Computed values

DFT-PBEsol gives SnGe4C [#8] a formation energy of 0.37 eV atom⁻¹.
PET-MAD-S 1.6 (machine-learned potential) predicts that aluminum nitride has a polycrystalline shear modulus in the Voigt-Reuss-Hill approximation of 126.5 GPa, an E_VRH of 311.4 GPa, an elastic stiffness constant C11 of 378.6 GPa, an elastic stiffness constant C12 of 118.0 GPa, an elastic stiffness constant C13 of 96.50 GPa and an elastic stiffness constant C33 of 358.0 GPa. In experiments on AlN (P63mc), the shear modulus is 131 GPa (ceramic, average over several tests, plate impact tests), the Young's modulus is 308 GPa (ceramic, 298 K, dense), the C11 is 411 GPa (wurtzite, single crystal, Brillouin scattering), the C12 is 140 GPa (hexagonal, single crystal, extracted by fitting measured SAW data, surface acoustic wave velocities), the C13 is 98.9 GPa (single crystal, 300 K) and the C33 is 395 GPa (wurtzite).
rSCAN predicts that Bi2Sn2Te3Se3 [#2] ((2,2) superlattice) (remark: doubtful: it includes the strain energy of another functional's geometry) has a formation energy of -0.29 eV atom⁻¹.
DFT (LDA) predicts that C15 Co2Nb has a formation energy of -0.25 eV atom⁻¹. Experiment gives Co2Nb (Fd-3m) a formation enthalpy of -13.7 kcal/mol (298 K).
hybrid DFT (HSE06) gives germanium diselenide [#122] a volume of 28.5 Å3/atom.
DFT (r2SCAN) predicts that CuCo3 [#44] has a density of states within about 0.4 eV of the Fermi energy of 0.791 states/eV per atom, a near-EF spin polarization of -65.67 % and a largest local spin magnetic moment μ_spin of 1.863 μ_B.
LDA+SOC predicts that RhCoCr4 [#51] ((2,2) superlattice) has a density of states within about 0.4 eV of the Fermi energy of 1.049 states/eV per atom and a largest local spin magnetic moment μ_spin of 0.000 μ_B.
DFT-PBEsol gives Ga4LaMg [#216] a formation energy of -0.31 eV atom⁻¹.
SCAN gives PbW3 [#223] a reflectivity at 589 nm of 54.66 %, a RI at 589 nm of 4.541, a k at 589 nm of 3.060, a RI at 193 nm of 1.955 and a k at 193 nm of 2.568.
DFT (r2SCAN) predicts that GaIr3Y2 [#166] has a density of states within about 0.4 eV of the Fermi energy of 0.589 states/eV per atom, a polycrystalline shear modulus in the Voigt-Reuss-Hill approximation of 66.58 GPa, an E_VRH of 177.3 GPa, an elastic stiffness constant C11 of 297.1 GPa, an elastic stiffness constant C12 of 105.2 GPa and an elastic stiffness constant C13 of 121.8 GPa.
DFT (r2SCAN) gives Ta3Nb3Te2 [R32] (1 + 1 superlattice) a ρ_calc of 12.22 g cm⁻³, an average nearest-neighbor distance of 2.711 Å, an a-axis length of 7.452 Å, a lattice constant c of 9.128 Å, an average bond length from Nb to its 14 closest atoms of 3.064 Å and an average bond length from Ta to its 14 closest atoms of 3.060 Å.
LAK gives HfCo2SiGe [#107] ((1,1) superlattice) a density of states within about 0.4 eV of the Fermi energy of 0.461 states/eV per atom.
DFT (r2SCAN) predicts that CrRh5 [P4/mmm] has a volume of 13.4 Å3/atom.
DFT (r2SCAN) gives Al2SbAs [#164] ((2,2) superlattice) a density of states within about 0.4 eV of the Fermi energy of 0.301 states/eV per atom, a polycrystalline shear modulus in the Voigt-Reuss-Hill approximation of 28.46 GPa, an E_VRH of 75.98 GPa, an isotropic Poisson ratio (VRH) of 0.335, a polycrystalline longitudinal elastic wave velocity vl of 4.775 km/s and an isotropic aggregate VS of 2.380 km/s.
r2SCAN+rVV10 predicts that PtMnSe2S2 [#8] ((1,1) superlattice) has a formation energy of -0.59 eV atom⁻¹.
PET-OMat-S (machine-learned potential) predicts that GaAlFe6 [#59] ((2,2) superlattice) has a formation energy of -0.14 eV atom⁻¹.